Computed values

- Al4P2AsSb (R3m): PET-OMat-S (machine-learned potential) cell volume per atom 23.6 A^3/atom
- AlIn₂PAs₂ (No. 156), neutral As vacancy (next to 1 Al and 3 In), 24-atom supercell: HSE06 (remark: doubtful) net spin magnetisation per cell 0.500 μ_B, highest spin magnetic moment among all atomic sites 0.058 μ_B
- InGaS3 (R3c): LDA E_form -0.68 eV atom⁻¹
- SnSi₅N₈ (No. 6): GFN1-xTB (tight binding) G_H 73.44 GPa, E_VRH 188.9 GPa, ν (Hill average) 0.286, empirically predicted hardness H_V 11.09 GPa
- vacancy-ordered double perovskite Rb2TeCl6 (Fm-3m), (111) surface, 18.3 Å film: HSE06@PBE conduction band minimum below the vacuum level 3.22 eV
- Co₂CaP₂ (No. 139), (100)-oriented surface, 7.6 Å thick film: LDA workfunction 4.30 eV
- CsHSO₄ (No. 14), O-site F (site 3 of 4), substituted fraction x = 1/16: PBE+D3(BJ) net spin magnetisation per cell 1 μ_B, highest spin magnetic moment among all atomic sites 0.224 μ_B
- TaAs (No. 109), (100)-oriented surface, 3.5 Å thick film: PBE IP 4.90 eV
- Zr₂Hf₂S₅Se₃ (No. 8), ultrathin sheet, 2 layers thick: PBE+D3(BJ) energy of cleavage 0.43 J m⁻²
- SnHf2SiO8 (Pmmm): PBE electron effective mass m* 0.38 m_e
- Cs₂O (No. 166), (112̄0)-oriented surface, 10.7 Å thick film: r2SCAN IP 2.02 eV
- Fe₂LaAsN (No. 63), (100)-oriented surface, 5.8 Å thick film: PBEsol (remark: doubtful) mean NN distance 2.032 angstrom, vertical distance between the film's topmost and bottommost nuclei 3.933 angstrom, min. internuclear distance 1.700 angstrom
- Hf₂S (No. 194): PBE lattice constant a 3.386 angstrom, length of lattice vector c 11.82 angstrom [measured: a = 3.377, c = 11.851 Å (powder, X-ray diffraction)]
- beta-Sn₃N₄: PBEsol lowest zone-center optical phonon frequency (negative if imaginary) 35.40 cm⁻¹
- SnMg₂SiN₄ (No. 82), (100)-oriented surface, 9.5 Å thick film: PBE (remark: doubtful: the gap is so narrow that the bands may be crossed or inverted) calculated band gap 0.02 eV
- Ga₂AlN₃ (No. 42), ultrathin sheet, 3 layers thick: rVV10 energy of cleavage 0.43 J m⁻²